Calculations on half-Heusler SnCoTi with r2SCAN+rVV10 yield a lattice constant a of 5.912 Å. In the lab, it shows a = 5.997 Å (C1_b half-Heusler, 298 K). Calculations on barium hexaferrite (Fe₁₂BaO₁₉) with r2SCAN+U yield a lattice constant a of 5.912 Å and a c of 23.184 Å. When Fe12BaO19 (P63/mmc) is measured, a = 5.89, c = 23.2 Å (magnetoplumbite). With MS2, we obtain for YAG (Y3Al5O12) [Ia-3d] a lattice constant a of 11.998 Å. Experimentally, it has a = 12.01 Å. Calculations on VAgCs₂S₄ [Fddd, orthorhombic] with DFT (PBE) yield a lattice constant a of 5.858 Å, a b-axis length of 14.371 Å and a c of 24.885 Å. Experimentally, it has a = 5.846, b = 13.943, c = 24.241 Å (diffraction, on the paper's own axes). With revPBE, we obtain for FeErO₃ [Pnma, orthorhombic] a lattice constant a of 5.653 Å, a b-axis length of 7.698 Å and a c of 5.280 Å. In the lab, it shows a = 5.593, b = 7.602, c = 5.269 Å (295 K, powder XRD, on the paper's own axes). With B3LYP, we obtain for BaV₂O₈Se [Pnma, orthorhombic] a lattice constant a of 14.341 Å, a b-axis length of 5.395 Å and a c of 9.352 Å. In experiments on BaV2O8Se (Pnma), a = 13.929, b = 5.379, c = 8.985 Å (296 K, diffraction, on the paper's own axes). Calculations on Tl₆SI₄ [P4/mnc, tetragonal] with r2SCAN0 yield a lattice constant a of 9.331 Å and a c of 9.861 Å. Experiment gives it a = 9.176, c = 9.588 Å (293 K, diffraction). Calculations on Cr₂GeC MAX phase with HSE06+D3 yield a lattice constant a of 2.990 Å and a c of 12.258 Å. In experiments on it, a = 2.954, c = 12.08 Å (MAX phase). Calculations on fluorite CaF₂ with DFT (PBEsol) yield a lattice constant a of 5.420 Å. In the lab, it shows a = 5.464 Å (cubic). Calculations on L12 Mn3Ir [Pm-3m] with r2SCAN+rVV10 yield a lattice constant a of 3.800 Å. As measured, it has a = 3.794 Å (γ', ordered Cu3Au type). Calculations on B₄C [Cm, monoclinic] with B3LYP yield a lattice constant a of 8.761 Å, a b-axis length of 5.606 Å, a c of 5.060 Å and a β of 118.92 deg. With AM05, we obtain for C15 Ir₂Sc [Fd3̄m, cubic] a lattice constant a of 7.311 Å. When Ir2Sc (Fd-3m) is measured, a = 7.348 Å (C15).